DFT results

compound & space group & theory & remark & result & measured \\
\hline
CdZn4S5 & R3m & Stillinger-Weber (force field) & - & G_H 29.25 GPa; VRH Young's modulus 78.17 GPa; elastic stiffness coefficient c11 121.3 GPa; elastic stiffness coefficient c12 56.46 GPa; elastic stiffness coefficient c13 58.26 GPa; elastic stiffness coefficient c33 126.6 GPa & - \\
VTaTiC₃ & P3m1, no. 156 & SevenNet-l3i5 (machine-learned potential) & - & G_H 162.5 GPa; VRH Young's modulus 408.8 GPa; elastic stiffness coefficient c11 500.9 GPa; elastic stiffness coefficient c12 178.8 GPa; elastic stiffness coefficient c13 184.3 GPa; elastic stiffness coefficient c33 440.3 GPa & - \\
Ge₃N₄ & I4̄3d, no. 220 & PET-OMat-S+D3(BJ) (machine-learned potential) & - & G_H 96.62 GPa; VRH Young's modulus 247.2 GPa; elastic stiffness coefficient c11 259.7 GPa; elastic stiffness coefficient c12 150.0 GPa; elastic stiffness coefficient c44 141.2 GPa & Ge3N4 (Fd-3m): shear modulus 188 GPa (laser ultrasonics) \\
MgRe4O8 & R-3m & SevenNet-l3i5 (machine-learned potential) & doubtful: it relaxed to a cell whose proportions differ from the given one's by over 8% & G_H 64.59 GPa; VRH Young's modulus 170.8 GPa; elastic stiffness coefficient c11 324.2 GPa; elastic stiffness coefficient c12 216.3 GPa; elastic stiffness coefficient c13 63.13 GPa; elastic stiffness coefficient c33 210.8 GPa & - \\
2H-AlP & - & GFN1-xTB (tight binding) & - & G_H 36.97 GPa; VRH Young's modulus 94.08 GPa; elastic stiffness coefficient c11 123.0 GPa; elastic stiffness coefficient c12 48.50 GPa; elastic stiffness coefficient c13 34.01 GPa; elastic stiffness coefficient c33 140.7 GPa & - \\
Cu2ZnHfO4 & P-3m1 & MACE-MPA-0 (machine-learned potential) & - & G_H 17.55 GPa; VRH Young's modulus 50.57 GPa; elastic stiffness coefficient c11 183.0 GPa; elastic stiffness coefficient c12 90.43 GPa; elastic stiffness coefficient c13 120.9 GPa; elastic stiffness coefficient c33 299.8 GPa & - \\
HfTaSi₂ & Pmmm, no. 47 & MACE-MPA-0 (machine-learned potential) & - & G_H 54.14 GPa; VRH Young's modulus 144.3 GPa; Poisson's ratio (Voigt–Reuss–Hill average) 0.333; v_L (polycrystal) 4.554 km/s; transverse wave speed c_T in a polycrystalline solid 2.281 km/s; Debye temperature from elastic constants 298.8 K & - \\
HfW2Mo3C6 & P3m1 & MACE-MPA-0 (machine-learned potential) & - & G_H 147.3 GPa; VRH Young's modulus 389.7 GPa; elastic stiffness coefficient c11 587.7 GPa; elastic stiffness coefficient c12 235.7 GPa; elastic stiffness coefficient c13 243.3 GPa; elastic stiffness coefficient c33 690.7 GPa & - \\
Hg₂Zn₂S₃Se & P3m1, no. 156 & PBEsol & - & G_H 21.53 GPa; VRH Young's modulus 58.08 GPa; elastic stiffness coefficient c11 89.87 GPa; elastic stiffness coefficient c12 49.61 GPa; elastic stiffness coefficient c13 45.34 GPa & - \\
Sc₂Y₃In₃O₁₂ & R3, no. 146 & MACE-MPA-0 (machine-learned potential) & - & G_H 62.21 GPa; VRH Young's modulus 163.7 GPa; elastic stiffness coefficient c11 256.9 GPa; elastic stiffness coefficient c12 131.9 GPa; elastic stiffness coefficient c13 96.25 GPa; elastic stiffness coefficient c33 193.6 GPa & - \\
RuCoSi₄ & R3̄m, no. 166 & PET-OMat-S (machine-learned potential) & - & G_H 44.68 GPa; VRH Young's modulus 122.5 GPa; elastic stiffness coefficient c11 202.6 GPa; elastic stiffness coefficient c12 118.4 GPa; elastic stiffness coefficient c13 143.8 GPa; elastic stiffness coefficient c33 221.6 GPa & - \\
Zr₅HfCN₅ & P3m1, no. 156 & PET-OMAD-S (machine-learned potential) & - & G_H 140.8 GPa; VRH Young's modulus 352.4 GPa; elastic stiffness coefficient c11 415.7 GPa; elastic stiffness coefficient c12 130.1 GPa; elastic stiffness coefficient c13 165.1 GPa; elastic stiffness coefficient c33 375.4 GPa & - \\
Ba4HfSnNb2O12 & P4/mmm & MACE-MPA-0 (machine-learned potential) & - & G_H 77.93 GPa; VRH Young's modulus 197.1 GPa & - \\
TaFeAl₁₀ & P312, no. 149 & PET-OMat-S (machine-learned potential) & - & G_H 67.86 GPa; VRH Young's modulus 169.1 GPa; elastic stiffness coefficient c11 189.3 GPa; elastic stiffness coefficient c12 59.98 GPa; elastic stiffness coefficient c13 73.42 GPa; elastic stiffness coefficient c33 210.1 GPa & - \\
RbRe2O6 & Fd-3m & PET-OMat-S (machine-learned potential) & - & G_H 76.06 GPa; VRH Young's modulus 189.0 GPa; elastic stiffness coefficient c11 202.5 GPa; elastic stiffness coefficient c12 82.31 GPa; elastic stiffness coefficient c44 89.06 GPa; Poisson's ratio (Voigt–Reuss–Hill average) 0.243 & - \\
rock-salt PbSe & Fm-3m & GFN1-xTB (tight binding) & - & G_H 48.78 GPa; VRH Young's modulus 125.3 GPa; elastic stiffness coefficient c11 289.7 GPa; elastic stiffness coefficient c12 0.47 GPa; elastic stiffness coefficient c44 18.60 GPa; Poisson's ratio (Voigt–Reuss–Hill average) 0.284 & shear modulus 26.2 GPa (isotropic average of measured elastic constants), Young's modulus 64.8 GPa, C11 123.7 GPa (300 K), C12 19 GPa (300 K), C44 15.91 GPa (298 K), Poisson's ratio 0.29 (300 K, from measured sound speeds, ultrasonic pulse-echo) \\